Simulation summary

C2H7ClN4O4Te (space group P-1, no. 2) by HSE06+D3 => calculated smallest direct gap 3.358 eV
HfSnS4 (space group C2/m, no. 12) by HSE06+D3(BJ) => calculated smallest direct gap 1.737 eV
Ba3ZrTi2O9 (space group Amm2, no. 38), under 3 GPa pressure by GW (G0W0 from r2SCAN) => calculated smallest direct gap 3.687 eV
MgGaSiN3 (space group Cc, no. 9), biaxially strained by -1% in the (001) plane by mTASK => calculated smallest direct gap 5.476 eV
SnPt4S3Se7 (space group P3m1, no. 156), -2.25% biaxial strain in (0001), no Poisson relaxation by r2SCAN+D3(BJ) => calculated smallest direct gap 0.779 eV
In5AlGa2PAs7 (space group Pm, no. 6), biaxially strained by -4.5% in the (100) plane by B3PW91 => calculated smallest direct gap 1.059 eV
BiAsTe3 (space group C2/m, no. 12) by r2SCAN+D3(BJ) => calculated smallest direct gap 0.349 eV
Sr3V2O8 (space group C2) by DD-r2SCANH => calculated smallest direct gap 6.537 eV; vs measured: Sr3V2O8 (R-3m): band gap = 3.75 eV (powder, UV-vis diffuse reflectance)
LaSb (space group F-43m, no. 216) by SCAN+rVV10 => calculated smallest direct gap 1.454 eV
C14H4Se12 (space group P21, no. 4) by DD-r2SCANH => calculated smallest direct gap 2.622 eV
B7N3P3As (space group Imm2, no. 44) by HSE06 hybrid DFT => calculated smallest direct gap 1.127 eV
RaCd2P2 (space group P-3m1, no. 164) by HSE06 hybrid DFT => calculated smallest direct gap 1.209 eV